Calculated properties

compound; functional; volume [Å³/atom]; observed
cubic SiP₂; GGA-PBEsol; 15; volume = 15.36 Å³/atom (diffraction)